wurtzite CdO, +2% equibiaxial strain in (0001) by DFT-PBEsol => volume per atom 16.2 Å³ per atom [experiment: unstrained CdO (Fm-3m): volume = 12.94 Å³/atom (diffraction)]
ordered GaAs0.6Sb0.4 (space group Cm), -2.25% equibiaxial strain in (001) by DFT-r2SCAN => calculated band-gap energy 0.21 eV [experiment: GaAs0.6Sb0.4 (alloy, F-43m): band gap = 0.95 eV (298 K, E0 transition; flash-evaporated films and bulk samples, optical measurement)]
MoFe (space group Cmme), uniaxially strained by +1% along [100] by DFT-PBE => density of states N(E) averaged over approximately E_F ± 0.2 eV 0.751 states/eV per atom, spin polarization near the Fermi level -0.15 %, largest single-site spin moment (m_max) 2.234 Bohr magnetons
In5GaAs6 (space group P-4m2), under 0.5 GPa pressure by MACE-MPA-0 (machine-learned potential) => volume per atom 28.5 Å³ per atom